We ran LDA on triclinic In₂SSe (space group #2) and found that its hole mass (harmonic mean over directions) is 0.295 m_e.

We ran SCAN on cubic Mg₄O₈SiTi (space group #216) and found that its hole mass (harmonic mean over directions) is 2.181 m_e.

When trigonal As₂S₆SnTl₂ (space group #147) (+2.4% (0001) biaxial strain) is calculated with PBE, the hole mass (harmonic mean over directions) is 1.466 m_e, the energy relative to the unstrained cell is 8.280 meV/atom and the mean in-plane stress, positive in tension is 2.026 GPa.

When tetragonal Al₃As₂Sb (space group #119) is calculated with revTPSS, the hole mass (harmonic mean over directions) is 0.234 m_e.

When BiAl3O6 (space group R3) is calculated with revPBE, the hole mass (harmonic mean over directions) is 1.685 m_e.

When cubic Cd₂CsF₆Rb (space group #225) (uniaxial strain ε = +1% along [111]) is calculated with RPBE (remark: doubtful), the hole mass (harmonic mean over directions) is 1.014 m_e.

When CaPb2TeO6 (space group Fm-3m) is calculated with PBE (remark: doubtful), the hole mass (harmonic mean over directions) is 1.878 m_e.

When tetragonal AlGeNbO₈Si (space group #119) is calculated with optB88-vdW, the hole mass (harmonic mean over directions) is 2.442 m_e.

We ran PBEsol on ScInGa2O6 (space group R3) (+1.5% biaxial strain in the (0001) plane) (remark: doubtful) and found that its hole mass (harmonic mean over directions) is 1.978 m_e.

When monoclinic BiS₂ (space group #12) (uniaxial strain ε = -1.6% along [100]) is calculated with PBEsol, the hole mass (harmonic mean over directions) is 0.296 m_e, the energy relative to the unstrained cell is 1.649 meV/atom and the uniaxial stress, positive in tension is -1.377 GPa.

We ran PBE+D3 on CuAu-ordered AsGa₂P (space group #115) ((001) biaxial strain, ε∥ = +1.6%, ε⊥ = 0) and found that its hole mass (harmonic mean over directions) is 0.099 m_e, its energy relative to the unstrained cell is 5.632 meV/atom and its mean in-plane stress, positive in tension is 2.467 GPa.

We ran rev-vdW-DF2 on Sn3GeO4 (space group Cm) and found that its hole mass (harmonic mean over directions) is 1.004 m_e.

When orthorhombic O₄Sn₃Zn (space group #42) is calculated with r2SCAN+D3(BJ)-ATM, the hole mass (harmonic mean over directions) is 1.034 m_e and the energy relative to the Pmm2 order with 35% unlike pairs is -7.883 meV/atom.

When rhombohedral LiOSbSe (space group #160) (using the LiSbOS cell parameters) is calculated with r2SCAN, the hole mass (harmonic mean over directions) is 0.541 m_e.

When triclinic GaGeInO₇Si (space group #1) is calculated with PBE (remark: doubtful), the hole mass (harmonic mean over directions) is 2.769 m_e.

When rhombohedral BiLi₄Nb₂O₁₂Ta (space group #146) (uniaxial strain ε = -1.5% along [0001]) is calculated with r2SCAN+D3(BJ) (remark: doubtful), the hole mass (harmonic mean over directions) is 3.005 m_e.

We ran PBE on tetragonal BrClTl₂ (space group #123) and found that its hole mass (harmonic mean over directions) is 0.356 m_e.

We ran PBEsol on tetragonal K₃O₈Ta (space group #121) (+1.6% (001) biaxial strain) and found that its hole mass (harmonic mean over directions) is 3.802 m_e, its energy relative to the unstrained cell is 1.854 meV/atom and its mean in-plane stress, positive in tension is 1.452 GPa.

We ran PBEsol on monoclinic HfO₂ (remark: doubtful) and found that its hole mass (harmonic mean over directions) is 2.604 m_e.

When Ba2LaTaO6 (space group C2/m) (-2% biaxial strain in the (001) plane) is calculated with PBEsol (remark: doubtful), the hole mass (harmonic mean over directions) is 2.843 m_e.

We ran PBEsol on BaSr2Hf3O9 (space group P-3m1) (remark: doubtful) and found that its hole mass (harmonic mean over directions) is 1.259 m_e.

When cinnabar-type HgSe (using the HgS cell parameters) is calculated with PBE+D3(BJ) (remark: doubtful), the hole mass (harmonic mean over directions) is 0.587 m_e. In the lab, unstrained HgSe (zinc blende, F-43m) shows a hole mass of 0.78 m_e (single value).

We ran PBE on β-quartz GeO₂ (remark: doubtful) and found that its hole mass (harmonic mean over directions) is 3.556 m_e.

When a sheet of GeS (in-plane strain: -2.4%, biaxial) is calculated with revPBE, the hole mass (harmonic mean over directions) is 0.713 m_e, the energy relative to the unstrained cell is 6.830 meV/atom and the mean in-plane stress, positive in tension is -1.018 N/m.

We ran PBE+D3 on high quartz (O₂Si) (uniaxial strain ε = +0.5% along [0001]) (remark: doubtful) and found that its hole mass (harmonic mean over directions) is 2.609 m_e.

We ran PBE on LuAlO3 (space group C2/m) (remark: doubtful) and found that its hole mass (harmonic mean over directions) is 1.201 m_e.

When monoclinic Br₃Ge₂I₃Tl₂ (space group #8) is calculated with PBEsol, the hole mass (harmonic mean over directions) is 0.072 m_e.

When monoclinic AlGaIn₂N₄ (space group #8) is calculated with PBEsol, the hole mass (harmonic mean over directions) is 0.308 m_e.

When monoclinic HfO₈Ti₃ (space group #6) (+2% (001) biaxial strain) is calculated with PBE, the hole mass (harmonic mean over directions) is 2.258 m_e.

When tetragonal O₉Sr₃Ti₂Zr (space group #123) is calculated with PBEsol, the hole mass (harmonic mean over directions) is 1.400 m_e.

We ran PBE on 2H-CuAlO2 (space group P63/mmc) (remark: doubtful) and found that its hole mass (harmonic mean over directions) is 5.211 m_e. Experiment gives CuAlO2 (delafossite 3R, R-3m) a hole mass of 0.9 m_e (single crystal, in the basal plane, 300 K, ARPES).

We ran r2SCAN on AlTaO4 (space group P-4m2) (at 12 GPa) (remark: doubtful) and found that its hole mass (harmonic mean over directions) is 1.078 m_e.